- FeB-type YPt (Pnma): PBE+D3 volume 22 Å³ per atom
- diniobium carbide (Nb2C) (Pnma): r2SCAN+D4 volume 14 Å³ per atom
- Tl2TeI6 (P2_1/c): LAK volume 44 Å³ per atom; vs measured: volume 40.12 Å³/atom (diffraction)
- lead hexaferrite (PbFe12O19) (P6_3/mmc): PBE+U volume 11 Å³ per atom; vs measured: volume 10.44 Å³/atom (diffraction)
- Ba3MgNb2O9 (P-3m1): r2SCAN meta-GGA volume 14 Å³ per atom; vs measured: volume 13.65 Å³/atom (diffraction)
- 1T-HfTe2 (P-3m1): optB88-vdW volume 31 Å³ per atom
- AsSeI (P2_1/c): LAK volume 36 Å³ per atom; vs measured: volume 30.09 Å³/atom (diffraction)
- BaCuSF (P4/nmm): RPBE volume 20 Å³ per atom
- Heusler Ni2MnSn: PET-OMat (a learned potential that was trained on PBE), at its own relaxed structure and not DFT's volume 14 Å³ per atom; vs measured: volume 13.85 Å³/atom (diffraction)
- carobbiite (potassium fluoride): DFT (PBEsol) volume 19 Å³ per atom; vs measured: volume 19.11 Å³/atom (diffraction)
- nichromite (nickel chromite): r2SCAN0 volume 10 Å³ per atom; vs measured: volume 10.24 Å³/atom (302 K, diffraction)
- Heusler Co2VGa: PET-OMat (a learned potential that was trained on PBE), at its own relaxed structure and not DFT's volume 12 Å³ per atom; vs measured: volume 12.08 Å³/atom (diffraction)
- BaLa2In2S7 (Pbam): DFT-LDA volume 23 Å³ per atom
- CdI2-type manganese(II) iodide: DFT (PBEsol) volume 33 Å³ per atom
- rhombohedral potassium iodate (R3m): DFT-LDA volume 16 Å³ per atom; vs measured: KIO3 (P1): volume 17.78 Å³/atom (diffraction)
- reedmergnerite (NaSi3BO8): DFT-LDA volume 11 Å³ per atom; vs measured: volume 11.33 Å³/atom (diffraction)
- Na2ZnSn2S6 (Fdd2): r2SCAN+D4 volume 25 Å³ per atom; vs measured: volume 25.28 Å³/atom (293 K, diffraction)
- P-phase sodium niobate (Pbcm): vdW-DF3-opt2 volume 12 Å³ per atom; vs measured: volume 11.88 Å³/atom (diffraction)
- beta-pyrochlore RbOs2O6: MS2 volume 14 Å³ per atom; vs measured: volume 14.34 Å³/atom (2 K, diffraction)
- LaAu (Pnma): PET-OMat (a learned potential that was trained on PBE), at its own relaxed structure and not DFT's volume 28 Å³ per atom
- perovskite strontium germanate: DFT (PBE) volume 11 Å³ per atom; vs measured: SrGeO3 (C2/c): volume 15.91 Å³/atom (293 K, diffraction)
- zirconium trisulfide (ZrS3) (P2_1/m): r2SCAN+D4 volume 21 Å³ per atom
- sigma-phase Ta2Al: HSEsol volume 17 Å³ per atom
- Bi7O5F11 (C2): r2SCAN meta-GGA volume 15 Å³ per atom; vs measured: volume 14.85 Å³/atom (293 K, diffraction)
- NaSb (P2_1/c): DFT (PBEsol) volume 29 Å³ per atom; vs measured: volume 29.80 Å³/atom (diffraction)
- ceria (CeO2): optB88-vdW volume 14 Å³ per atom; vs measured: volume 13.18 Å³/atom (298 K, diffraction)
- blue gold (AuIn2): r2SCAN+D4 volume 23 Å³ per atom; vs measured: volume 22.91 Å³/atom (diffraction)
- LaPdBi (F-43m): DFT-LDA volume 26 Å³ per atom
- Ba2HgS5 (Pnma): vdW-DF-cx volume 27 Å³ per atom; vs measured: volume 27.67 Å³/atom (293 K, diffraction)
- hexagonal vanadium disilicide: r2SCAN0 volume 12 Å³ per atom; vs measured: volume 12.82 Å³/atom (diffraction)
- CuHg(SeO3)2 (P21/c): PBE+D3 volume 15 Å³ per atom; vs measured: volume 14.51 Å³/atom (293 K, diffraction)
- ScCu2 (I4/mmm): PET-OMat (a learned potential that was trained on PBE), at its own relaxed structure and not DFT's volume 15 Å³ per atom